Computed values

1. PtPd3 (space group No. 65): r2SCAN average DOS within approximately ±0.2 eV of the Fermi level 1.919 states/eV per atom, mean carrier speed at the Fermi energy 2.722 10⁵ m/s, intraband plasma frequency ωp (isotropic average) 6.954 eV, directionally averaged resistivity–mean free path product 4.927 10⁻¹⁶ Ω m², relative energy vs. the Pm-3m polymorph -3.18 meV per atom
2. TiNbMoZn (space group No. 99), uniaxial [001] strain of -3%, laterally clamped: rVV10 average DOS within approximately ±0.2 eV of the Fermi level 0.836 states/eV per atom, mean carrier speed at the Fermi energy 2.845 10⁵ m/s, total energy per atom referenced to zero strain 11.58 meV per atom, uniaxial normal stress (compression negative) -7.216 GPa
3. TiNbNi (space group No. 69): AM05 average DOS within approximately ±0.2 eV of the Fermi level 1.056 states/eV per atom
4. perovskite SrFeO3, under biaxial strain of -3% in the (110) plane: HSE06 average DOS within approximately ±0.2 eV of the Fermi level 0.076 states/eV per atom, near-EF spin polarization 100 %, highest spin moment of any atom 3.564 μB, total energy per atom referenced to zero strain 23.90 meV per atom, mean in-plane stress σ∥ (positive = tensile) -11.89 GPa; vs experiment: SrFeO3 (Pm-3m): ordered moment 2.96 μB (for Fe, at 2 K, by neutron diffraction, on a single crystal)
5. Ti3Os (space group No. 71): PBEsol average DOS within approximately ±0.2 eV of the Fermi level 1.092 states/eV per atom, mean carrier speed at the Fermi energy 2.754 10⁵ m/s, G_VRH 86.08 GPa, E_VRH 220.9 GPa, νH 0.283, longitudinal sound speed in the polycrystalline material 5.606 km/s
6. BaMnAs (space group No. 129): PBEsol average DOS within approximately ±0.2 eV of the Fermi level 0.644 states/eV per atom, near-EF spin polarization -30.13 %, G_VRH 15.97 GPa, E_VRH 40.89 GPa, second-order elastic constant C11 84.61 GPa, second-order elastic constant C12 32.42 GPa
7. Ti2N (space group R-3m): SOGGA average DOS within approximately ±0.2 eV of the Fermi level 0.778 states/eV per atom, mean carrier speed at the Fermi energy 3.126 10⁵ m/s, intraband plasma frequency ωp (isotropic average) 4.444 eV, intraband plasma energy for polarisation parallel to the basal plane 4.284 eV, bare c-axis plasma frequency ωp,c 4.748 eV, directionally averaged resistivity–mean free path product 8.970 10⁻¹⁶ Ω m²
8. Ni3GaSi2 (space group No. 191): LDA average DOS within approximately ±0.2 eV of the Fermi level 0.338 states/eV per atom
9. HfNbMo2N4 (space group No. 10), constrained to the HfZrMo2N4 lattice: r2SCAN average DOS within approximately ±0.2 eV of the Fermi level 0.432 states/eV per atom
10. HfTiMnAu (space group No. 99): WC average DOS within approximately ±0.2 eV of the Fermi level 0.824 states/eV per atom, mean carrier speed at the Fermi energy 3.321 10⁵ m/s
11. GeTa3C3Sn (space group No. 38): HSE06 average DOS within approximately ±0.2 eV of the Fermi level 0.293 states/eV per atom
12. Mn2CoSn (space group No. 216): PBEsol+SOC average DOS within approximately ±0.2 eV of the Fermi level 1.336 states/eV per atom, maximum on-site orbital magnetic moment (absolute value) 0.070 μB
13. L21 MnRu2Sn: OFR2 (remark: not the ground state) average DOS within approximately ±0.2 eV of the Fermi level 0.762 states/eV per atom, mean carrier speed at the Fermi energy 2.780 10⁵ m/s, near-EF spin polarization 89.09 %, highest spin moment of any atom 3.184 μB; vs experiment: ordered moment 3.4 μB (for Mn, 15 K, neutron powder diffraction)
14. MgScRh4 (space group No. 216): HSE12+SOC average DOS within approximately ±0.2 eV of the Fermi level 0.548 states/eV per atom
15. Zr2Cr3Ir (space group No. 166): r2SCAN+rVV10 average DOS within approximately ±0.2 eV of the Fermi level 0.941 states/eV per atom
16. Mo4W5 (space group No. 164), shear strain of +4.5% between the [1-100] and [0001] directions: TM average DOS within approximately ±0.2 eV of the Fermi level 0.504 states/eV per atom, σ_shear 7.219 GPa
17. Zr2C (space group No. 162): r2SCAN+D3(BJ) average DOS within approximately ±0.2 eV of the Fermi level 0.942 states/eV per atom
18. HfZrSnTe6 (space group P312): r2SCAN+D3(BJ) average DOS within approximately ±0.2 eV of the Fermi level 0.478 states/eV per atom
19. SnPbSi (space group No. 44): r2SCAN average DOS within approximately ±0.2 eV of the Fermi level 0.163 states/eV per atom
20. Y3GaSe2 (space group No. 71), under biaxial strain of +1% in the (001) plane: optB88-vdW average DOS within approximately ±0.2 eV of the Fermi level 0.254 states/eV per atom
21. SrMgPt2Si2 (space group No. 164): LDA average DOS within approximately ±0.2 eV of the Fermi level 0.370 states/eV per atom
22. Hf2MoPt (space group No. 225): WC average DOS within approximately ±0.2 eV of the Fermi level 0.352 states/eV per atom, mean carrier speed at the Fermi energy 4.458 10⁵ m/s
23. IrIn6 (space group No. 123): OFR2 (remark: doubtful) average DOS within approximately ±0.2 eV of the Fermi level 0.492 states/eV per atom
24. HfPt (space group No. 129): HSE06 average DOS within approximately ±0.2 eV of the Fermi level 0.593 states/eV per atom, mean carrier speed at the Fermi energy 4.895 10⁵ m/s
25. Ca6PtAg (space group No. 38): r2SCAN average DOS within approximately ±0.2 eV of the Fermi level 0.722 states/eV per atom
26. Ta2N (space group P63/mmc), on the lattice of Mo2N: r2SCAN average DOS within approximately ±0.2 eV of the Fermi level 0.414 states/eV per atom
27. HfWGa4 (space group F-43m): HSE03 average DOS within approximately ±0.2 eV of the Fermi level 0.668 states/eV per atom
28. Ba3Sr (space group No. 123): LDA (remark: doubtful: the average over energy may be far from the value at the Fermi level itself, and can even change the other way) average DOS within approximately ±0.2 eV of the Fermi level 1.188 states/eV per atom
29. AlMo5 (space group No. 65): PBEsol average DOS within approximately ±0.2 eV of the Fermi level 0.648 states/eV per atom, G_VRH 96.90 GPa, E_VRH 256.1 GPa, νH 0.321, longitudinal sound speed in the polycrystalline material 6.311 km/s, speed of sound (shear waves, polycrystal) 3.239 km/s
30. Ta2Nb4C3 (space group P-3m1): BLYP average DOS within approximately ±0.2 eV of the Fermi level 0.336 states/eV per atom
31. TiNi2Si2 (space group No. 139): r2SCAN average DOS within approximately ±0.2 eV of the Fermi level 0.731 states/eV per atom
32. MgZnSi (space group F-43m), on the lattice of MgZnGa: r2SCAN average DOS within approximately ±0.2 eV of the Fermi level 0.150 states/eV per atom, mean carrier speed at the Fermi energy 7.492 10⁵ m/s, intraband plasma frequency ωp (isotropic average) 3.373 eV, directionally averaged resistivity–mean free path product 33.11 10⁻¹⁶ Ω m²